According to PET-OMAD-S (machine-learned potential), the hafnium zirconium titanium silicide Hf2ZrTiSi4 (Pm) has a G_VRH of 89.42 GPa, an E_Hill of 221.9 GPa, a Hill-averaged Poisson ratio of 0.241, a longitudinal sound velocity v_l (polycrystalline) of 5.826 km s⁻¹, a transverse acoustic velocity v_T in polycrystalline form of 3.404 km s⁻¹ and a θ_D from elastic constants of 442.7 K. According to MACE-MPA-0+D3(BJ) (machine-learned potential), In8PAs7 (I-42m) has a minimum optical phonon frequency ω_min at the Γ point (imaginary modes negative) of 49.49 cm-1. At the PBEsol level, NbCrCN (P3m1) (+2% biaxial strain in the (11-20) plane) shows a volume per atom of 9.7 Å^3/atom. According to PET-OMat-S (machine-learned potential), the lithium aluminum oxide LiAlO2 (R-3m) has a volume per atom of 10.0 Å^3/atom. When LiAlO2 (P41212) is measured, the volume is 10.52 Å³/atom (diffraction). At the revTPSS level, CuAu-I ordered InGaAs2 (external pressure of 6 GPa) shows a volume per atom of 23.6 Å^3/atom. According to PBE, the palladium chromium ruthenium phosphide PdCr2RuP4 (P-3m1) (ε_biax = -1.2% in the (0001) plane) has an electronic density of states near the Fermi level (within about 0.2 eV) of 0.597 states/eV per atom, an E(ε) − E(0) of 1.904 meV atom⁻¹ and an avg. in-plane stress (+ = tension) of -1.414 GPa. At the GLLB-SC level, orthorhombic SiSe2 (ε_biax = -1.5% in the (100) plane) shows a directionally averaged hole effective mass (harmonic mean) of 1.388 m_e. According to SevenNet-l3i5 (machine-learned potential), CaNa2ZrS4 (Pc) has a volume per atom of 21.8 Å^3/atom. At the PBE level, cubic ScN (ε_biax = -1% in the (001) plane) shows an electronic density of states near the Fermi level (within about 0.2 eV) of 0.025 states/eV per atom, an E(ε) − E(0) of 3.505 meV atom⁻¹ and an avg. in-plane stress (+ = tension) of -4.838 GPa. At the PBEsol+D3 level, PrBiSe2Cl2 (P4mm) shows a largest atomic spin magnetic moment of 2.231 Bohr magnetons. According to LDA, dhcp Al (P63/mmc) has a volume per atom of 15.9 Å^3/atom. In the lab, Al (Fm-3m) shows a volume of 16.60 Å³/atom (diffraction). At the MACE-MPA-0 (machine-learned potential) level, the barium zirconium lead oxide Ba2ZrPbO6 (Fm-3m) (ε_biax = +1% in the (111) plane) shows a volume per atom of 16.1 Å^3/atom. According to LDA, LiMgBO3 (C2/c) (remark: doubtful) has a directionally averaged hole effective mass (harmonic mean) of 2.086 m_e. According to PET-OMat-S (machine-learned potential), Co3PtNi3 (R3m) (+1% uniaxial strain along [0001]) has an E(ε) − E(0) of 1.163 meV atom⁻¹ and a stress along the uniaxial loading direction (positive for tension) of 3.120 GPa. At the PBEsol level, LiScSTe (Pmm2) (-1% biaxial strain in the (001) plane) (remark: without LO-TO splitting) shows a maximum zone-center phonon frequency (no LO-TO splitting) of 426 cm-1. According to HSE06, the magnesium zirconium tantalum oxide MgZrTa2O8 (P2) has a computed E_gap of 5.50 eV.